First-principles data

- chalcopyrite MgSiP2: r2SCAN+rVV10 formation energy -0.52 eV/atom
- trigonal IrVI6 (#162): r2SCAN+D4 formation energy -0.43 eV/atom
- monoclinic ScBr2Cl (#12): r2SCAN+rVV10 formation energy -2.13 eV/atom
- orthorhombic YIrSn (#62): r²SCAN formation energy -0.91 eV/atom
- spinel CuZr2S4: r2SCAN+rVV10 formation energy -1.55 eV/atom
- Ti2SnO6 (P-31m): r2SCAN+U+rVV10 formation energy -2.83 eV/atom
- YAgHg2F8 (I4/mmm): r²SCAN formation energy -2.47 eV/atom
- BiGaS3 (P21/m): r2SCAN+rVV10 formation energy -0.57 eV/atom
- CaNi2SiP (I4mm): r²SCAN formation energy -0.81 eV/atom
- rhombohedral La4N2Cl (#166): r2SCAN+rVV10 formation energy -1.54 eV/atom
- monoclinic Al2VO5 (#15): r2SCAN+U formation energy -2.73 eV/atom
- orthorhombic MnAsO3 (#62): r2SCAN+U formation energy -1.65 eV/atom
- monoclinic Na3Fe(BO3)2 (#14): r2SCAN+U formation energy -2.25 eV/atom
- rhombohedral Ca2NBr (#166): r²SCAN formation energy -1.64 eV/atom
- cubic Cu3AsS4 (#215): r²SCAN formation energy -0.27 eV/atom; vs measured: Cu3AsS4 (Pmn21): formation enthalpy -172.2 kJ/mol (powder, 298 K, EMF)
- Fe3Rh (P4/mmm): r²SCAN formation energy -0.17 eV/atom
- rhombohedral Al2CO (#166): r²SCAN formation energy -1.42 eV/atom
- cubic HfZn3 (#221), spin-unpolarized: r²SCAN formation energy -0.22 eV/atom
- trigonal Sc2TeO6 (#150): r²SCAN formation energy -2.70 eV/atom
- orthorhombic Ga2SnGeS6 (#43): r2SCAN+rVV10 formation energy -0.59 eV/atom
- orthorhombic CaGe (#63): r²SCAN formation energy -0.76 eV/atom
- tetragonal LiAgAl2Se4 (#82): r²SCAN formation energy -1.00 eV/atom
- CdSiAsP (Cc): r²SCAN formation energy -0.24 eV/atom
- monoclinic SrH(OH) (#11): r²SCAN formation energy -1.46 eV/atom